First-principles data

At the PET-OMat-S (machine-learned potential) level, BaTiAu4Al4 (P4mm) shows a Hill-averaged shear modulus G_H of 7.01 GPa, a Hill Young's modulus E_H of 20.39 GPa, an elastic stiffness coefficient c11 of 107.3 GPa, an elastic stiffness coefficient c12 of 54.57 GPa, an elastic stiffness coefficient c13 of 66.95 GPa and an elastic stiffness coefficient c33 of 88.55 GPa.
According to GFN1-xTB (tight binding), Ga2AlP3 (Imm2) has a Hill-averaged shear modulus G_H of 38.19 GPa and a Hill Young's modulus E_H of 96.80 GPa.
At the GGA-PBEsol level, AlSb (F-43m) shows a Hill-averaged shear modulus G_H of 29.09 GPa, a Hill Young's modulus E_H of 73.97 GPa, an elastic stiffness coefficient c11 of 80.79 GPa, an elastic stiffness coefficient c12 of 40.49 GPa and an elastic stiffness coefficient c44 of 37.20 GPa. Experiment gives it a shear modulus of 31.1 GPa (zincblende, isotropic polycrystal average), a Young's modulus of 83 GPa (polycrystal, 298 K), a C11 of 88 GPa, a C12 of 43.41 GPa (single crystal, 298 K) and a C44 of 41.55 GPa (sphalerite, 300 K, ultrasonic wave propagation).
According to SevenNet-0 (machine-learned potential), W3GeV5 (Fmm2) has a Hill-averaged shear modulus G_H of 34.31 GPa and a Hill Young's modulus E_H of 97.74 GPa.
According to MACE-MPA-0 (machine-learned potential), TiVC2 (P4/mmm) has a Hill-averaged shear modulus G_H of 195.4 GPa, a Hill Young's modulus E_H of 485.5 GPa, an elastic stiffness coefficient c11 of 570.5 GPa, an elastic stiffness coefficient c12 of 240.0 GPa, an elastic stiffness coefficient c13 of 133.8 GPa and an elastic stiffness coefficient c33 of 671.9 GPa.
At the GGA-PBEsol level, ordered PbSe0.25S0.25Te0.5 (P2/m) shows a Hill-averaged shear modulus G_H of 28.68 GPa, a Hill Young's modulus E_H of 72.29 GPa, a polycrystalline Poisson's ratio ν (Hill average) of 0.260, a v_L (polycrystal) of 3.275 km/s and a transverse acoustic velocity v_T in polycrystalline form of 1.865 km/s.
According to MACE-MPA-0 (machine-learned potential), PbSiGe2 (Pmm2) has a Hill-averaged shear modulus G_H of 19.51 GPa, a Hill Young's modulus E_H of 51.68 GPa, a polycrystalline Poisson's ratio ν (Hill average) of 0.325, a v_L (polycrystal) of 3.550 km/s, a transverse acoustic velocity v_T in polycrystalline form of 1.809 km/s and a Θ_D (elastic) of 202.4 K.
At the MACE-MPA-0 (machine-learned potential) level, CuGaO2 (P3m1) shows a Hill-averaged shear modulus G_H of 15.88 GPa, a Hill Young's modulus E_H of 41.98 GPa, an elastic stiffness coefficient c11 of 100.8 GPa, an elastic stiffness coefficient c12 of 56.00 GPa, an elastic stiffness coefficient c13 of 15.16 GPa and an elastic stiffness coefficient c33 of 39.26 GPa.
At the MACE-MPA-0 (machine-learned potential) level, ordered Sn0.875Ge0.125 (Cm) shows a Hill-averaged shear modulus G_H of 15.85 GPa, a Hill Young's modulus E_H of 41.97 GPa, a polycrystalline Poisson's ratio ν (Hill average) of 0.324, a Vickers hardness H_V from an empirical formula of 2.394 GPa, a v_L (polycrystal) of 3.317 km/s and a transverse acoustic velocity v_T in polycrystalline form of 1.694 km/s.
According to MACE-MPA-0 (machine-learned potential), Ba3ZrNb2O9 (P-3m1) has a Hill-averaged shear modulus G_H of 72.21 GPa, a Hill Young's modulus E_H of 186.7 GPa, an elastic stiffness coefficient c11 of 242.4 GPa, an elastic stiffness coefficient c12 of 99.59 GPa, an elastic stiffness coefficient c13 of 109.6 GPa and an elastic stiffness coefficient c33 of 231.8 GPa.
According to PBEsol+D3(BJ), MgCdPI (P3m1) has a Hill-averaged shear modulus G_H of 7.89 GPa, a Hill Young's modulus E_H of 21.89 GPa, an elastic stiffness coefficient c11 of 78.48 GPa, an elastic stiffness coefficient c12 of 45.47 GPa and an elastic stiffness coefficient c13 of 9.06 GPa.
At the GGA-PBEsol level, wurtzite CdSe (P63mc) shows a Hill-averaged shear modulus G_H of 15.15 GPa, a Hill Young's modulus E_H of 41.47 GPa, an elastic stiffness coefficient c11 of 74.07 GPa, an elastic stiffness coefficient c12 of 45.24 GPa and an elastic stiffness coefficient c13 of 38.22 GPa. Experimentally, it has a shear modulus of 15.3 GPa, a Young's modulus of 50 GPa, a C11 of 74.9 GPa (wurtzite, single crystal, 298 K, adiabatic), a C12 of 46.09 GPa (single crystal, 300 K) and a C13 of 38.9 GPa.
According to SevenNet-0 (machine-learned potential), TaWMoSi6 (Cm) has a Hill-averaged shear modulus G_H of 63.90 GPa, a Hill Young's modulus E_H of 173.2 GPa, a polycrystalline Poisson's ratio ν (Hill average) of 0.355, a v_L (polycrystal) of 5.870 km/s, a transverse acoustic velocity v_T in polycrystalline form of 2.780 km/s and a Θ_D (elastic) of 386.0 K.
According to GGA-PBEsol, B2NP (R3m) has a Hill-averaged shear modulus G_H of 184.6 GPa, a Hill Young's modulus E_H of 433.7 GPa, an elastic stiffness coefficient c11 of 438.5 GPa, an elastic stiffness coefficient c12 of 98.45 GPa, an elastic stiffness coefficient c13 of 82.39 GPa and an elastic stiffness coefficient c33 of 613.6 GPa.
According to SevenNet-l3i5 (machine-learned potential), InGa4AlN6 (P3m1) has a Hill-averaged shear modulus G_H of 83.76 GPa, a Hill Young's modulus E_H of 214.5 GPa, an elastic stiffness coefficient c11 of 286.0 GPa, an elastic stiffness coefficient c12 of 118.8 GPa, an elastic stiffness coefficient c13 of 84.73 GPa and an elastic stiffness coefficient c33 of 317.2 GPa.
At the MACE-MPA-0 (machine-learned potential) level, Cu2ZnSnO4 (P-3m1) shows a Hill-averaged shear modulus G_H of 30.50 GPa, a Hill Young's modulus E_H of 83.99 GPa, an elastic stiffness coefficient c11 of 141.7 GPa, an elastic stiffness coefficient c12 of 73.73 GPa, an elastic stiffness coefficient c13 of 91.05 GPa and an elastic stiffness coefficient c33 of 294.0 GPa.